Relaxed structures from a DFT study of interstitial P in Sb2S3 (Pnma)

They can include metastable forms and reference structures, such as a clean host or a free molecule. Learned potentials proposed many of the starting structures, and made any amorphous part.

A periodic cell (PS72Sb48, charge +5), relaxed in r2SCAN+rVV10:
121
Lattice="0 11.4668 -11.2231 0 -11.4668 -11.2231 -11.522 0 -11.2231" pbc="T T T"
P -9.845 -1.313 -30.343
S -11.35 -0.163 -29.813
S -7.648 1.525 -27.09
Sb -9.57 -0.63 -26.892
S -7.625 -2.189 -26.214
Sb -9.602 2.643 -25.723
S -9.58 -5.186 -25.461
S -9.575 6.192 -25.465
S -9.577 0.354 -24.548
S -5.71 0.474 -24.232
Sb -9.576 -3.18 -23.864
Sb -5.819 -3.166 -23.908
S -11.481 3.369 -23.569
S -7.696 3.391 -23.539
S -11.52 -8.046 -23.423
S -11.483 -4.327 -22.697
S -7.671 -4.322 -22.668
Sb -3.785 1.13 -22.536
Sb -7.554 1.216 -22.41
Sb -9.603 -6.923 -21.669
Sb -9.573 4.538 -21.705
Sb -5.741 4.545 -21.718
S -9.556 -1.459 -21.38
S -5.817 -1.456 -21.371
S -2.098 -1.516 -21.412
S -9.98 9.758 -21.211
S -5.81 2.224 -20.784
S -9.584 2.283 -20.738
S -1.935 2.266 -20.661
S -9.63 -9.16 -20.632
Sb -11.42 -2.616 -20.145
Sb -7.691 -2.611 -20.123
Sb -3.955 -2.601 -20.128
Sb -7.298 8.674 -20.079
S -11.516 5.138 -19.993
S -7.668 5.21 -19.983
S -3.921 5.153 -19.955
S -7.653 -6.25 -19.934
S -7.953 10.999 -19.079
S -11.423 -0.57 -18.577
S -7.696 -0.557 -18.597
S -3.894 -0.548 -18.591
Sb -7.659 -8.257 -18.408
Sb -7.7 3.215 -18.373
Sb -0.011 3.248 -18.419
Sb -11.479 3.177 -18.343
Sb -3.882 3.189 -18.316
S -9.702 8.332 -18.229
S -5.789 8.126 -18.057
S -1.866 -3.398 -17.783
S -9.547 -3.511 -17.715
S -5.8 -3.461 -17.712
S -5.696 -7.156 -17.156
S -9.58 -7.153 -17.139
S -1.857 -7.144 -17.112
S -9.594 4.336 -17.137
S -5.811 4.322 -17.1
S -2.011 4.339 -17.136
Sb -5.744 -1.104 -16.918
Sb -5.512 10.325 -16.919
Sb -9.572 -1.182 -16.828
Sb -2.02 -1.189 -16.725
Sb -3.748 6.871 -16.152
Sb -11.409 -4.584 -16.113
Sb -3.784 -4.556 -16.114
Sb -0.023 -4.477 -16.056
Sb -7.559 -4.66 -15.992
Sb -7.75 6.941 -15.878
S -3.811 -10.03 -15.809
S -11.493 1.424 -15.793
S -7.703 1.425 -15.8
S -3.877 1.437 -15.781
S -0.028 1.575 -15.815
S -3.953 9.237 -15.249
S -3.751 -2.235 -15.127
S -11.474 -2.365 -14.997
S 0.001 -2.205 -14.969
S -7.667 -2.395 -14.9
Sb -1.885 -8.955 -14.5
Sb -5.715 -8.948 -14.474
Sb -9.595 2.479 -14.474
Sb -5.796 2.516 -14.524
S -1.788 -5.153 -14.36
Sb -1.96 2.548 -14.434
S -5.854 6.316 -14.35
S -2.079 6.264 -14.366
S -5.589 -5.202 -14.288
Sb -9.394 -3.113 -13.089
S -1.878 -10.986 -12.999
S -5.829 0.474 -12.99
S -1.964 0.471 -13.015
S -9.607 0.465 -12.946
Sb -2.112 8.278 -12.848
Sb -5.603 -3.186 -12.726
Sb -1.85 -3.16 -12.686
S -3.814 -8.061 -12.263
S -7.699 3.396 -12.172
S -3.868 3.374 -12.25
S -0.237 7.111 -11.682
S -7.545 -4.198 -11.574
S -3.695 -4.374 -11.497
S -3.952 7.099 -11.527
Sb -3.919 1.105 -11.279
Sb -0.008 -10.285 -11.166
Sb -7.692 1.132 -11.209
Sb -0.121 1.179 -11.233
Sb -1.945 4.477 -10.496
Sb -1.917 -6.946 -10.438
Sb -5.776 4.487 -10.447
S -1.751 -1.44 -10.171
S -5.499 -1.531 -10.121
S -1.853 2.162 -9.562
S -5.739 2.226 -9.451
Sb -0.406 8.247 -9.453
Sb -3.612 -2.62 -8.905
S -0.019 -6.208 -8.704
S -3.753 5.144 -8.745
S -3.636 -0.53 -7.396
Sb -3.79 3.187 -7.113
S -1.818 -3.47 -6.525
Sb -1.786 -1.144 -5.62

A periodic cell (PS36Sb24, charge +5), relaxed in r2SCAN+rVV10 with forces of up to 0.11 eV/Å left:
61
Lattice="0 0 -11.2231 0 -11.4668 0 -11.522 0 0" pbc="T T T"
Sb -11.383 -10.315 -11.183
Sb -7.84 -10.3 -11.18
Sb -3.848 -10.16 -10.789
Sb -5.76 -6.867 -10.501
Sb -1.943 -6.858 -10.488
Sb -9.6 -6.793 -10.299
S -1.937 -1.482 -10.254
S -5.792 -1.473 -10.245
S -9.631 -1.433 -10.202
S -9.622 -9.308 -9.614
S -5.777 -9.153 -9.413
S -1.907 -9.157 -9.414
Sb -7.694 -2.566 -8.965
Sb -3.858 -2.57 -8.964
Sb -0.015 -2.557 -8.954
S -11.48 -6.333 -8.679
S -7.729 -6.347 -8.678
S -3.843 -6.222 -8.726
S -7.696 -0.524 -7.459
S -3.854 -0.479 -7.522
S -0.02 -0.514 -7.445
Sb -3.823 -8.277 -7.338
Sb -7.717 -8.371 -6.981
Sb -11.471 -8.337 -6.981
S -9.602 -3.418 -6.629
S -5.664 -3.446 -6.585
S -2.021 -3.431 -6.573
S -5.734 -7.268 -5.888
S -1.933 -7.223 -5.904
S -9.578 -7.131 -5.829
Sb -5.848 -1.106 -5.837
Sb -1.875 -1.089 -5.829
Sb -9.612 -1.215 -5.532
Sb -3.804 -4.911 -5.04
Sb -11.502 -4.511 -4.896
Sb -7.66 -4.51 -4.9
S -3.914 -10.061 -4.578
S -7.727 -9.917 -4.494
S -0.003 -9.896 -4.488
S -7.69 -2.245 -3.912
S -0.005 -2.243 -3.91
S -3.868 -1.897 -3.636
Sb -9.62 -8.769 -3.238
Sb -5.904 -8.739 -3.23
Sb -1.818 -8.724 -3.195
S -9.597 -5.2 -3.156
S -5.649 -5.099 -3.208
S -2.006 -5.116 -3.204
P -3.869 -11.442 -3.034
S -5.587 -11.044 -1.951
S -2.13 -11.048 -1.998
S -9.608 -10.923 -1.764
Sb -9.602 -3.211 -1.653
Sb -5.763 -3.172 -1.48
Sb -1.903 -3.172 -1.461
S -7.574 -8.112 -1.091
S -0.155 -8.133 -1.136
S -3.847 -8.042 -0.88
S -11.504 -4.351 -0.329
S -7.681 -4.34 -0.341
S -3.826 -4.331 -0.278

A periodic cell (PS72Sb48, charge +5), relaxed in r2SCAN+rVV10:
121
Lattice="0 11.4668 -11.2231 0 -11.4668 -11.2231 -11.522 0 -11.2231" pbc="T T T"
Sb -9.647 -1.197 -28.008
Sb -11.493 -4.57 -27.314
S -7.795 1.547 -26.9
S -11.509 -2.296 -26.317
S -7.681 -2.231 -26.333
Sb -9.751 2.643 -25.709
S -9.573 -5.213 -25.561
S -9.63 6.252 -25.556
P -3.85 0.067 -25.473
S -5.573 0.433 -24.398
S -9.751 0.543 -24.204
Sb -9.586 -3.212 -24.047
Sb -5.774 -3.139 -23.891
S -7.616 3.336 -23.599
S -7.671 -4.341 -22.766
S -11.499 -4.285 -22.735
S -7.709 7.18 -22.737
Sb -11.219 -10.305 -22.41
Sb -7.986 1.172 -22.408
Sb -3.844 1.344 -22.022
Sb -9.562 -6.842 -21.567
Sb -9.636 4.618 -21.57
Sb -5.727 4.622 -21.643
S -5.764 -1.466 -21.397
S -1.927 -1.471 -21.401
S -9.581 -1.425 -21.396
S -9.631 10.035 -21.398
S -9.674 -9.233 -20.75
S -9.546 2.229 -20.756
S -5.781 2.31 -20.653
S -1.908 2.312 -20.647
Sb -11.513 -2.538 -20.214
Sb -7.69 8.929 -20.209
Sb -3.846 -2.571 -20.117
Sb -7.67 -2.541 -20.082
S -7.781 -6.312 -19.87
S -3.845 -6.183 -19.888
S -11.425 5.154 -19.878
S -7.68 5.188 -19.893
S -3.849 5.205 -19.911
S -7.691 10.967 -18.656
S -11.516 -0.502 -18.647
S -7.654 -0.522 -18.59
S -3.843 -0.52 -18.625
S -0.035 -0.52 -18.596
Sb -11.488 3.134 -18.255
Sb -3.847 3.122 -18.344
Sb -7.683 3.19 -18.302
Sb -0.01 3.196 -18.303
Sb -7.716 -8.335 -18.245
S -5.76 -3.463 -17.84
S -1.927 -3.461 -17.842
S -9.617 -3.424 -17.83
S -9.592 8.046 -17.841
S -5.677 8.06 -17.785
S -5.804 -7.257 -17.102
S -1.881 -7.251 -17.115
S -9.649 -7.162 -17.056
S -9.561 4.31 -17.059
S -5.728 4.315 -17.123
S -1.972 4.314 -17.119
Sb -5.845 10.393 -17.014
Sb -5.745 -1.192 -16.861
Sb -1.94 -1.19 -16.864
Sb -9.563 -1.198 -16.78
Sb -3.823 6.587 -16.241
Sb -7.704 -4.571 -16.089
Sb -3.838 -4.587 -16.087
Sb -7.652 6.971 -16.083
S -3.857 -10.051 -15.789
S -7.609 1.464 -15.76
S -3.847 1.454 -15.786
S -0.084 1.464 -15.761
S -11.415 1.554 -15.677
S -7.694 -2.298 -15.088
S -3.841 -2.347 -15.079
S -3.85 9.598 -14.831
Sb -9.463 2.644 -14.477
Sb -5.725 2.585 -14.51
Sb -1.968 2.582 -14.506
Sb -5.976 -8.727 -14.411
Sb -1.705 -8.729 -14.389
S -5.645 6.399 -14.394
S -2.04 6.397 -14.388
S -5.793 -5.258 -14.332
S -1.886 -5.258 -14.333
S -2.117 -11.039 -13.187
S -9.461 0.538 -12.981
S -5.687 0.547 -12.981
S -2.006 0.54 -12.984
Sb -9.626 -3.21 -12.822
Sb -5.765 -3.241 -12.805
Sb -1.922 -3.24 -12.805
Sb -1.922 8.336 -12.652
S -0.075 -8.137 -12.377
S -7.617 3.453 -12.152
S -0.074 3.452 -12.156
S -3.841 -8.033 -12.121
S -3.844 3.489 -12.109
S -3.84 -4.332 -11.527
S -0.02 7.122 -11.546
S -3.848 7.179 -11.483
Sb -7.533 1.138 -11.274
Sb -0.156 1.133 -11.283
Sb -3.845 1.195 -11.134
Sb -5.764 4.576 -10.47
Sb -1.914 4.574 -10.473
Sb -1.97 -6.841 -10.409
S -5.763 -1.451 -10.229
S -1.917 -1.45 -10.231
S -5.746 2.336 -9.386
S -1.945 2.338 -9.381
Sb -3.841 -2.524 -8.948
Sb -0.014 8.922 -8.857
S -0.004 -6.278 -8.664
S -3.838 -0.463 -7.477
Sb -3.831 3.207 -7.385
S -2.011 -3.411 -6.55
Sb -1.841 -1.074 -5.785
Sb -0.014 -4.502 -4.855
S -0.003 -2.238 -3.88

A periodic cell (PS36Sb24, charge +5), relaxed in r2SCAN+rVV10 with forces of up to 0.16 eV/Å left:
61
Lattice="0 0 -11.2231 0 -11.4668 0 -11.522 0 0" pbc="T T T"
Sb -7.668 -10.297 -11.133
Sb -9.462 -6.877 -10.487
Sb -5.776 -6.914 -10.481
S -9.627 -1.372 -10.208
S -5.833 -1.379 -10.215
S -1.964 -1.311 -10.146
S -5.69 -9.172 -9.499
S -9.638 -9.141 -9.522
S -1.886 -8.96 -9.174
Sb -7.724 -2.565 -9.074
Sb -3.863 -2.487 -8.964
Sb -0.056 -2.488 -8.95
S -7.645 -6.267 -8.706
S -0.201 -6.039 -8.665
S -3.672 -6.159 -8.508
P -1.881 -7.069 -8.378
S -7.706 -0.655 -7.322
S -11.498 -0.53 -7.299
S -3.922 -0.514 -7.314
Sb -7.673 -8.345 -7.218
Sb -4.036 -8.814 -6.865
Sb -11.267 -8.893 -6.821
S -1.94 -3.42 -6.667
S -5.747 -3.566 -6.551
S -9.654 -3.568 -6.54
S -1.823 -7.43 -6.216
S -9.545 -7.278 -5.914
S -5.795 -7.287 -5.9
Sb -9.593 -1.257 -5.603
Sb -5.816 -1.245 -5.62
Sb -1.953 -1.22 -5.597
Sb -3.949 -4.55 -4.972
Sb -11.439 -4.555 -4.932
Sb -7.694 -4.672 -4.777
S -7.683 -10.154 -4.499
S -11.437 -10.04 -4.51
S -3.942 -10.022 -4.536
S -7.696 -2.402 -3.789
S -3.823 -2.377 -3.822
S -0.06 -2.362 -3.822
Sb -9.49 -8.859 -3.335
Sb -5.863 -8.858 -3.34
Sb -1.927 -8.898 -3.152
S -9.641 -5.261 -3.088
S -5.741 -5.273 -3.102
S -1.917 -5.308 -2.818
S -1.912 -10.94 -1.843
S -5.723 -10.865 -1.706
S -9.622 -10.847 -1.703
Sb -9.575 -3.195 -1.658
Sb -5.776 -3.22 -1.654
Sb -1.932 -3.025 -1.655
S -3.813 -7.968 -1.18
S -0.002 -7.953 -1.217
S -7.644 -7.911 -0.871
Sb -1.864 -6.223 -0.449
S -7.687 -4.299 -0.31
S -3.792 -4.176 -0.236
S -0.036 -4.152 -0.246
Sb -3.854 -10.23 -0.069
Sb -11.472 -10.182 -0.038

A periodic cell (PS72Sb48, charge +5), relaxed in r2SCAN+rVV10:
121
Lattice="0 11.4668 -11.2231 0 -11.4668 -11.2231 -11.522 0 -11.2231" pbc="T T T"
S -11.509 -0.544 -29.77
Sb -11.219 2.61 -29.171
Sb -9.564 -1.214 -28.044
Sb -11.397 -4.527 -27.346
S -7.553 1.398 -27.02
S -11.323 1.468 -26.937
S -7.651 -2.338 -26.284
Sb -9.404 2.574 -25.715
S -9.667 6.243 -25.558
S -9.562 -5.248 -25.538
S -9.467 0.567 -24.215
S -5.631 0.603 -24.193
Sb -9.541 -3.174 -24.117
Sb -5.712 -3.187 -24.039
S -11.472 -7.903 -23.57
S -7.557 3.515 -23.378
S -7.632 -4.264 -22.77
S -7.729 7.197 -22.758
S -11.5 -4.162 -22.73
Sb -3.787 1.235 -22.572
Sb -11.502 1.149 -22.493
Sb -7.625 1.194 -22.398
Sb -9.482 -6.913 -21.747
Sb -5.794 4.516 -21.735
Sb -9.569 4.653 -21.633
S -9.54 -1.396 -21.414
S -5.71 -1.386 -21.448
S -1.916 -1.364 -21.407
S -9.653 10.089 -21.443
S -9.646 2.299 -20.817
S -9.618 -9.127 -20.705
S -5.715 2.314 -20.668
S -1.878 2.57 -20.382
Sb -7.645 -2.521 -20.238
Sb -3.81 -2.501 -20.188
Sb -7.716 8.948 -20.235
Sb -11.511 -2.507 -20.141
S -3.79 -6.264 -19.925
S -7.586 -6.245 -19.934
S -7.743 5.213 -19.937
S -3.669 5.332 -19.711
P -1.874 4.429 -19.563
S -7.605 -0.566 -18.597
S -11.5 -0.481 -18.636
S -3.849 -0.525 -18.553
S -7.755 10.897 -18.588
Sb -7.569 -8.321 -18.434
Sb -7.787 3.138 -18.45
Sb -4.11 2.732 -18.03
S -9.592 -3.473 -17.882
S -5.776 7.986 -17.873
S -5.711 -3.515 -17.771
S -1.925 -3.434 -17.82
S -9.65 7.943 -17.768
S -1.837 4.065 -17.406
S -9.464 -7.234 -17.175
S -5.682 -7.184 -17.173
S -1.911 -7.196 -17.172
S -5.924 4.233 -17.151
S -9.669 4.272 -17.175
Sb -9.623 -1.207 -16.897
Sb -5.727 10.26 -16.904
Sb -5.8 -1.199 -16.833
Sb -1.925 -1.193 -16.828
Sb -3.976 -4.519 -16.132
Sb -3.837 6.898 -16.148
Sb -7.75 -4.605 -16.023
Sb -7.618 6.86 -16.03
S -3.814 -10.047 -15.869
S -7.789 1.377 -15.804
S -4.006 1.523 -15.772
S -3.817 9.151 -15.159
S -7.715 -2.328 -15.075
S -3.824 -2.338 -15.006
S -0.024 -2.342 -15.001
Sb -1.91 -8.906 -14.688
Sb -9.647 2.597 -14.664
Sb -5.684 -8.873 -14.642
Sb -5.927 2.575 -14.535
S -1.915 6.217 -14.372
S -5.81 -5.238 -14.314
S -5.692 6.238 -14.336
Sb -1.925 2.749 -14.088
S -1.924 -5.346 -14.018
S -1.903 -10.887 -13.068
S -1.918 0.506 -13.097
S -9.703 0.623 -12.963
S -5.865 0.569 -13.009
Sb -5.816 -3.175 -12.865
Sb -9.642 -3.187 -12.81
Sb -1.932 -3.061 -12.824
Sb -1.92 8.231 -12.842
S -3.798 3.399 -12.391
S -0.025 3.394 -12.386
S -3.844 -7.92 -12.327
S -7.758 3.532 -12.166
Sb -1.863 -6.315 -11.668
S -3.874 -4.173 -11.488
S -3.809 7.185 -11.517
S -0.024 7.186 -11.515
Sb -0.002 -10.203 -11.32
Sb -3.867 1.144 -11.293
Sb -7.712 1.215 -11.184
Sb -1.895 4.594 -10.417
Sb -5.742 4.657 -10.401
S -5.819 -1.397 -10.187
S -1.926 -1.41 -10.198
S -5.69 2.306 -9.591
S -1.909 2.261 -9.579
Sb -0.026 8.953 -8.976
Sb -3.851 -2.523 -8.937
S -0.211 -5.995 -8.654
S -0.014 5.201 -8.708
S -3.867 -0.496 -7.415
Sb -3.793 3.125 -7.191
Sb -0.036 3.122 -7.196
S -1.916 -3.417 -6.709
Sb -1.915 -1.178 -5.679
Sb -0.005 -4.558 -4.94
S -0.003 1.419 -4.643
S -0.014 -2.307 -3.939

A periodic cell (PS36Sb24, charge +4, atomic moments summing to 0.5 μB), relaxed in r2SCAN+rVV10 with forces of up to 0.22 eV/Å left:
61
Lattice="0 0 -11.2231 0 -11.4668 0 -11.522 0 0" pbc="T T T"
Sb -3.695 -10.352 -11.193
Sb -0.15 -10.346 -11.194
Sb -7.677 -10.207 -10.778
Sb -9.578 -6.895 -10.489
Sb -5.786 -6.886 -10.494
Sb -1.906 -6.797 -10.312
S -9.619 -1.51 -10.232
S -5.768 -1.513 -10.24
S -1.94 -1.417 -10.242
S -1.928 -9.314 -9.637
S -9.604 -9.184 -9.411
S -5.726 -9.185 -9.421
Sb -3.848 -2.556 -8.953
Sb -0.01 -2.562 -8.964
Sb -7.685 -2.602 -8.923
S -3.772 -6.366 -8.684
S -0.039 -6.379 -8.684
S -7.667 -6.23 -8.724
S -7.683 -0.492 -7.536
S -3.812 -0.507 -7.453
S -0.036 -0.517 -7.457
Sb -7.639 -8.245 -7.279
Sb -3.782 -8.362 -6.978
Sb -0.003 -8.393 -6.975
S -9.577 -3.444 -6.68
S -5.775 -3.427 -6.671
S -1.911 -3.438 -6.607
S -9.567 -7.25 -5.892
S -5.73 -7.213 -5.9
Sb -9.681 -1.141 -5.862
Sb -5.69 -1.128 -5.856
S -1.879 -7.159 -5.836
Sb -1.92 -1.223 -5.532
Sb -11.516 -4.528 -4.91
Sb -3.819 -4.523 -4.902
Sb -7.671 -4.763 -4.813
S -7.734 -10.116 -4.584
S -3.822 -9.927 -4.492
S -0.032 -9.941 -4.491
S -11.504 -2.267 -3.911
S -3.853 -2.262 -3.905
S -7.685 -2.004 -3.693
Sb -9.732 -8.771 -3.219
Sb -5.638 -8.76 -3.194
Sb -1.929 -8.787 -3.243
S -1.91 -5.205 -3.162
S -9.577 -5.225 -3.117
S -5.759 -5.234 -3.122
P -7.688 -0.033 -3.045
S -9.415 -11.08 -1.95
S -5.946 -11.086 -1.989
S -1.915 -10.94 -1.778
Sb -1.907 -3.22 -1.629
Sb -9.597 -3.251 -1.488
Sb -5.72 -3.254 -1.49
S -11.382 -8.152 -1.112
S -3.985 -8.159 -1.149
S -7.668 -8.083 -0.872
S -7.649 -4.372 -0.277
S -3.778 -4.359 -0.306
S -0.014 -4.357 -0.314

A periodic cell (PS36Sb24, charge +4, atomic moments summing to 0.7 μB), relaxed in r2SCAN+rVV10 with forces of up to 0.15 eV/Å left:
61
Lattice="0 0 -11.2231 0 -11.4668 0 -11.522 0 0" pbc="T T T"
Sb -11.448 -10.353 -11.056
Sb -3.963 -10.356 -11.086
Sb -9.633 -6.932 -10.499
Sb -5.757 -6.932 -10.502
Sb -1.939 -7.219 -10.345
S -9.648 -1.575 -10.198
S -5.781 -1.539 -10.204
S -1.943 -1.44 -10.035
S -9.62 -9.209 -9.473
S -5.781 -9.2 -9.479
S -1.936 -9.468 -9.275
Sb -7.705 -2.818 -9.254
Sb -0.057 -2.66 -8.882
Sb -3.845 -2.637 -8.894
S -7.701 -6.287 -8.769
S -3.826 -6.264 -8.735
S -0.048 -6.28 -8.729
S -7.694 -0.65 -7.474
S -3.941 -0.521 -7.453
S -11.458 -0.522 -7.446
Sb -11.485 -8.28 -7.173
Sb -3.878 -8.279 -7.185
Sb -7.681 -8.197 -7.108
S -1.937 -3.381 -6.651
S -9.607 -3.474 -6.427
S -5.719 -3.481 -6.397
S -1.923 -7.25 -5.864
S -9.615 -7.112 -5.89
S -5.745 -7.112 -5.892
Sb -1.931 -1.084 -5.777
Sb -9.585 -1.044 -5.791
Sb -5.83 -1.035 -5.808
Sb -11.433 -4.536 -4.853
Sb -7.655 -4.681 -4.771
Sb -3.875 -4.523 -4.824
S -11.518 -10.072 -4.625
S -3.925 -10.054 -4.649
S -7.719 -9.966 -4.526
S -3.774 -2.218 -3.751
S -0.053 -2.226 -3.82
Sb -1.959 -8.909 -3.599
S -7.667 -2.416 -3.616
Sb -9.652 -8.966 -3.227
Sb -5.785 -8.96 -3.241
S -9.651 -5.252 -3.07
S -5.691 -5.261 -3.059
S -1.869 -5.529 -2.947
Sb -1.916 -2.078 -1.941
S -1.959 -11.054 -1.813
Sb -9.548 -3.119 -1.781
Sb -5.831 -3.118 -1.79
S -9.635 -10.992 -1.729
S -5.774 -10.987 -1.74
S -7.702 -8.069 -1.017
S -3.773 -8.125 -0.917
S -0.106 -8.136 -0.911
P -1.878 -5.177 -0.927
S -7.692 -4.262 -0.392
S -3.584 -4.185 -0.344
S -0.155 -4.219 -0.295
Sb -7.708 -10.347 -0.031

A periodic cell (PS36Sb24, charge +4, atomic moments summing to 0.7 μB), relaxed in r2SCAN+rVV10 with forces of up to 0.11 eV/Å left:
61
Lattice="0 0 -11.2231 0 -11.4668 0 -11.522 0 0" pbc="T T T"
Sb -5.939 -6.949 -10.638
Sb -1.885 -6.937 -10.529
Sb -9.672 -6.826 -10.397
S -5.722 -1.429 -10.155
S -1.868 -1.402 -10.173
S -9.604 -1.404 -10.054
S -5.837 -9.173 -9.523
S -2.022 -9.152 -9.404
S -9.64 -9.088 -9.339
Sb -3.82 -2.521 -8.971
Sb -7.629 -2.592 -8.946
Sb -11.433 -2.533 -8.79
S -3.956 -6.309 -8.69
S -7.698 -6.188 -8.734
S -0.093 -6.198 -8.698
Sb -3.844 -8.57 -7.442
Sb -7.833 -8.267 -7.382
S -3.693 -0.531 -7.373
Sb -0.042 -8.279 -7.285
S -7.516 -0.572 -7.338
S -11.477 -0.493 -7.325
S -5.777 -3.505 -6.699
S -9.53 -3.435 -6.598
Sb -4.177 -5.433 -6.27
S -1.944 -3.416 -6.231
S -2.076 -7.327 -5.953
S -9.66 -7.215 -5.959
S -5.762 -7.287 -5.893
Sb -5.567 -1.139 -5.746
Sb -9.358 -1.208 -5.482
Sb -1.603 -0.952 -5.502
Sb -11.191 -4.516 -4.86
S -7.742 -10.021 -4.576
S -0.115 -10.021 -4.612
Sb -7.507 -4.67 -4.581
S -3.95 -10.073 -4.513
P -3.039 -3.925 -4.401
S -7.581 -2.311 -3.817
S -11.361 -2.231 -3.846
S -3.697 -2.18 -3.648
Sb -9.664 -8.903 -3.466
Sb -2.047 -8.892 -3.357
Sb -5.831 -8.944 -3.228
S -1.898 -5.006 -3.116
S -5.673 -5.275 -2.994
S -9.518 -5.192 -2.98
S -9.692 -10.903 -1.794
S -1.948 -10.94 -1.804
S -5.88 -10.991 -1.742
Sb -5.68 -3.249 -1.565
Sb -9.523 -3.13 -1.483
Sb -1.815 -2.945 -1.194
S -3.911 -8.063 -1.055
S -7.784 -8.021 -0.977
S -0.072 -7.971 -0.925
Sb -0.081 -10.338 -0.155
S -11.453 -4.269 -0.216
S -7.638 -4.241 -0.215
S -3.724 -4.236 -0.211
Sb -3.956 -10.318 -0.057
Sb -7.781 -10.326 -0.027

A periodic cell (PS36Sb24, charge +3), relaxed in r2SCAN+rVV10 with forces of up to 0.18 eV/Å left:
61
Lattice="0 0 -11.2231 0 -11.4668 0 -11.522 0 0" pbc="T T T"
Sb -7.575 -10.415 -11.206
Sb -0.117 -10.335 -11.142
Sb -9.608 -7.002 -10.495
Sb -5.809 -7.031 -10.495
Sb -1.962 -6.999 -10.464
S -5.86 -1.369 -10.469
S -2.01 -1.518 -10.296
S -9.585 -1.795 -9.864
S -5.833 -9.353 -9.569
S -1.931 -9.346 -9.578
S -9.645 -9.203 -9.433
Sb -3.576 -3.202 -9.325
Sb -7.364 -2.854 -9.277
Sb -0.704 -3.489 -9.202
S -3.888 -6.438 -8.785
S -7.669 -6.299 -8.777
S -0.085 -6.33 -8.775
P -9.69 -1.49 -7.768
S -7.897 -0.545 -7.472
S -3.795 -0.733 -7.38
S -11.302 -0.352 -7.417
Sb -7.707 -8.299 -7.205
Sb -11.514 -8.326 -7.062
Sb -3.848 -8.367 -6.983
S -9.682 -3.318 -6.839
S -5.804 -3.504 -6.473
S -1.824 -3.5 -6.44
S -9.595 -7.123 -5.963
S -5.759 -7.156 -5.925
S -1.943 -7.134 -5.893
Sb -5.564 -1.196 -5.653
Sb -1.994 -1.168 -5.692
Sb -3.889 -4.589 -4.873
Sb -7.631 -4.477 -4.821
Sb -0.025 -4.516 -4.785
S -3.883 -9.984 -4.56
S -7.762 -9.943 -4.64
S -0.029 -9.899 -4.623
Sb -9.544 -0.611 -4.451
S -3.808 -2.194 -3.957
S -11.452 -2.297 -3.611
S -7.709 -2.245 -3.641
Sb -5.803 -8.885 -3.229
Sb -1.972 -8.902 -3.217
Sb -9.62 -8.82 -3.224
S -5.812 -5.118 -3.125
S -1.905 -5.136 -3.121
S -9.57 -5.257 -2.927
S -9.628 -11.11 -2.072
S -5.814 -10.989 -1.852
S -1.91 -11.009 -1.812
Sb -9.602 -3.234 -1.62
Sb -1.922 -3.062 -1.592
Sb -5.737 -2.973 -1.505
S -7.745 -8.145 -1.071
S -3.881 -8.135 -1.118
S -11.507 -8.147 -1.046
S -3.815 -4.375 -0.408
S -0.149 -4.384 -0.351
S -7.517 -4.288 -0.285
Sb -3.847 -10.413 -0.113

A periodic cell (PS36Sb24, charge +4, atomic moments summing to 0.5 μB), relaxed in r2SCAN+rVV10 with forces of up to 0.13 eV/Å left:
61
Lattice="0 0 -11.2231 0 -11.4668 0 -11.522 0 0" pbc="T T T"
Sb -7.595 -10.338 -11.152
Sb -0.111 -10.336 -11.158
Sb -9.584 -7.001 -10.489
Sb -5.756 -7.008 -10.473
Sb -1.945 -7.012 -10.471
S -5.719 -1.474 -10.261
S -1.951 -1.536 -10.226
S -9.666 -1.811 -9.89
S -1.893 -9.342 -9.562
S -5.808 -9.329 -9.548
S -9.608 -9.222 -9.456
Sb -0.556 -3.501 -9.257
Sb -7.454 -2.919 -9.185
Sb -3.804 -2.684 -9.067
S -3.849 -6.406 -8.772
S -7.654 -6.299 -8.772
S -0.035 -6.346 -8.776
P -9.736 -1.488 -7.776
S -7.894 -0.608 -7.573
S -3.831 -0.628 -7.404
S -11.312 -0.338 -7.385
Sb -7.683 -8.289 -7.174
Sb -11.491 -8.314 -7.065
Sb -3.825 -8.341 -7.036
S -9.718 -3.347 -6.909
S -5.806 -3.48 -6.556
S -1.875 -3.472 -6.526
S -5.733 -7.162 -5.918
S -9.575 -7.117 -5.938
S -1.919 -7.146 -5.894
Sb -5.659 -1.212 -5.625
Sb -1.999 -1.181 -5.649
Sb -3.875 -4.594 -4.933
Sb -7.663 -4.502 -4.829
Sb -0.051 -4.503 -4.823
S -7.742 -9.972 -4.65
S -3.86 -10.041 -4.574
S -0.008 -9.911 -4.615
Sb -9.607 -0.595 -4.441
S -3.847 -2.209 -3.992
S -11.518 -2.269 -3.68
S -7.693 -2.248 -3.712
Sb -5.775 -8.979 -3.25
Sb -1.971 -8.936 -3.202
Sb -9.607 -8.825 -3.225
S -5.809 -5.135 -3.158
S -1.931 -5.13 -3.153
S -9.58 -5.219 -3.013
S -9.619 -11.114 -2.068
S -5.793 -11.039 -1.807
S -1.908 -11.036 -1.801
Sb -9.579 -3.221 -1.636
Sb -5.699 -3.108 -1.534
Sb -1.999 -3.12 -1.545
S -11.495 -8.152 -1.068
S -7.723 -8.15 -1.06
S -3.86 -8.147 -1.097
S -0.107 -4.398 -0.392
S -3.847 -4.374 -0.341
S -7.574 -4.292 -0.31
Sb -3.844 -10.421 -0.112
